Compound & Symmetry & System & measured & Method & Remark & Calculated lowest direct band-gap energy E$_{dir}$ [eV] \\
\hline
SnZrGe$_2$O$_8$ & Pmm2 & - & - & HSE06@PBE & - & 2.276 \\
PbSi$_2$C$_3$ & Imm2 & uniaxial [010] strain of +0.8% & - & PBE0@PBE & - & 2.093 \\
ordered Ge$_{0.75}$Si$_{0.25}$ & P$\bar{3}$m1 & under uniaxial strain of +1.6% in the [0001] direction, other dimensions fixed & - & PBE & doubtful: the gap is so narrow that the bands may be crossed or inverted & 0.071 \\
ordered Sn$_{0.25}$Si$_{0.75}$ & Pmn2$_1$ & - & - & WC & doubtful: the gap is so narrow that the bands may be crossed or inverted & 0.190 \\
BN & Fmm2 & under 1 GPa & BN (hexagonal (h-BN), P63/mmc): smallest direct gap 6.4 eV (film, 300 K, photocurrent spectroscopy) & HSE06 & - & 5.886 \\
ordered Sn$_{0.2}$Si$_{0.8}$C & P3m1 & - & - & PBEsol & - & 2.333 \\
ordered HfS$_{0.25}$Se$_{1.75}$ & Cm & ε$_{biax}$ = -2.4% in the (100) plane & - & LAK & - & 0.464 \\
Hf$_2$N$_2$O & Cc & - & - & HSEsol & - & 3.485 \\
ordered LiCl$_{0.5}$I$_{0.5}$ & R$\bar{3}$m & ε$_{biax}$ = -2.4% in the (10$\bar{1}$0) plane & - & TASK & - & 5.663 \\
Cd$_2$ZnTe$_3$ & P3m1 & ε$_{biax}$ = -1.2% in the (0001) plane & - & HSE06@PBE & - & 1.283 \\
PbTiO2S & Amm2 & at 12 GPa & - & HSE03 & - & 1.337 \\
W2SSeTe2 & P3m1 & +3% biaxial strain in the (0001) plane, other dimensions held & - & rev-vdW-DF2 & doubtful: the gap is so narrow that the bands may be crossed or inverted & 0.812 \\
hexagonal ZnSe & - & - & band gap 2.8 eV (wurtzite, 0 K, direct) & PBE0@PBE & - & 2.866 \\
beta-Y$_2$Si$_2$O$_7$ & - & ε$_{biax}$ = +1.6% in the (100) plane & - & HSE06@PBE & - & 6.523 \\
ZnS & P63mc & started as P63mc (form 1) & ZnS (zincblende, F-43m): band gap 3.85 eV (19 K, measured value quoted from literature) & HSE06@PBE & - & 3.163 \\
Zn2SSe & P3m1 & +3% biaxial strain in the (0001) plane & - & LDA & - & 1.278 \\